{"compound": "C40 vanadium disilicide", "method": "r²SCAN", "bulk modulus K [GPa]": 188, "measured": "bulk modulus = 167.2 GPa (single crystal, Hill average of measured single-crystal elastic constants)"}
{"compound": "rhombohedral barium hexafluorostannate", "space_group": "R3̄, rhombohedral", "method": "r²SCAN", "cell volume per atom [Å3/atom]": 14.6}
{"compound": "rhombohedral Li₂PbTeO₆", "space_group": "R3, rhombohedral", "method": "r2SCAN+rVV10", "ΔHf [eV/atom]": -1.52}
{"compound": "tetragonal Ag₂CuAsSe₄", "space_group": "I4̄, tetragonal", "method": "r²SCAN", "e-ph coupling parameter for 0.1 doped holes per atom using the r²SCAN functional": 0.61, "ω_log (r2SCAN, 0.1 holes/atom) [meV]": 6.4, "anisotropic Tc at a doping of 0.1 holes per atom (r2SCAN) [K]": 1.7, "superconducting critical temperature Tc at a hole concentration of 0.1 per atom in r2SCAN [K]": 1.5}
{"compound": "orthorhombic DySBr", "space_group": "Pmmn, orthorhombic", "method": "r2SCAN+rVV10", "ΔHf [eV/atom]": -2.31}
{"compound": "tetragonal yttrium lithium fluoride", "space_group": "P4/nbm, tetragonal", "system": "temperature: 300", "method": "HSE06", "HSE06 BTE lattice thermal conductivity κL in the best-conducting direction at 300 K [W/m·K]": 8.83, "isotopically pure mean κL at 300 K (HSE06, BTE) [W/m·K]": 7.38, "τ_4ph⁻¹/τ_tot⁻¹ for heat-carrying phonons at T = 300 K (HSE06, Boltzmann equation) [%]": 6.0, "Λ at κ_cum/κL = 0.5 (HSE06 phonon BTE, 300 K) [nm]": 19.1, "BTE-calculated a-axis lattice thermal conductivity κL at T = 300 K at the HSE06 level [W/m·K]": 8.83, "κL along b at 300 K (BTE, HSE06) [W/m·K]": 8.83, "measured": "LiYF4 (I41/a): thermal conductivity = 7.2 W/(m K) (single crystal, in the basal plane)"}
{"compound": "orthorhombic lanthanum nickel carbide (102) surface", "space_group": "Amm2, orthorhombic", "system": "no spin", "method": "r²SCAN", "surface energy γ [J/m2]": 1.22}
{"compound": "K2Sn2O3", "space_group": "I213", "system": "bands: hse06, direction: fastest, kelvin: 300, field: 300, length: 50, deformation: 0.5", "method": "ensemble Monte Carlo (on r2SCAN's valleys corrected by HSE06, with an input set by hand)", "remark": "with an input chosen by hand, with couplings borrowed from higher states, still rising where the simulation ends", "peak electron drift velocity [10⁷ cm/s]": 1.03}